Q: What does Stillinger-Weber (force field) give for mercury selenide (HgSe) (space group P4₂/mnm)?
A: The mean atomic volume is 30.3 Å³ per atom.
Experiment gives HgSe (F-43m) a volume of 27.98 Å³/atom (diffraction).